PET-OMat-S (machine-learned potential) predicts that ZrNbNi2Si4 (P4mm) (remark: without LO-TO splitting) has a top zone-centre optical mode of 378 1/cm.
Experiment gives unstrained Ni3Fe (Pm-3m) an ordered moment of 2.75 μB (for Fe, neutron diffraction). r2SCAN predicts that Ni3Fe (I4/mmm) (fixed Ni3Al cell) has an elastic stiffness constant C13 of 176.3 GPa, an elastic stiffness constant C33 of 262.2 GPa, an elastic stiffness constant C44 of 144.5 GPa, a highest spin moment of any atom of 3.146 μB, a Poisson's ratio (Hill) of 0.301 and a longitudinal sound velocity v_l (polycrystalline) of 5.996 km/s.
HSEsol predicts that CeZnIn (P63/mmc) has a theoretical E_gap of 0.0 eV.
BEEF-vdW predicts that Zr2TiCo2Si3 (Cmc21) has a DOS within ~0.4 eV of E_F of 0.798 states/eV per atom.
HSE06 predicts that Mg2Ni3Si (R-3m) (uniaxial strain ∥ [0001]: -3%) has a DOS within ~0.2 eV of E_F of 0.206 states/eV per atom.
PBEsol+DMFT predicts that FePdS2 (P-6m2) (on the lattice of VPdS2) has a maximum long-time d-shell magnetic moment in the paramagnetic phase of 1.152 μB, a largest unscreened (instantaneous) d-shell local moment of 2.051 μB and a mass enhancement factor of 2.115.
PET-OMAD-S (machine-learned potential) predicts that Sr2SnBi2 (Immm) has a cell volume per atom of 34 Å^3/atom.
PET-OMat-S (machine-learned potential) predicts that Co3NiS6 (R-3) has a softest optical mode frequency at q = 0 (negative if unstable) of 122.8 1/cm.
r²SCAN+rVV10 predicts that Pb4Sb6S13 (P1) (under 1.5 GPa pressure) has a hole effective mass (harmonic mean over directions) of 1.086 m_0.
PBEsol gives AgSc3As2Te2 (P-4m2) (fixed AgIn3As2Te2 cell) a theoretical minimum direct band gap of 0.953 eV.
SOGGA predicts that BaIrSn (P4/nmm) has a cell volume per atom of 27 Å^3/atom.
r2SCAN predicts that Ti3MoCo4 (R-3m) has an E_form of -0.3 eV per atom.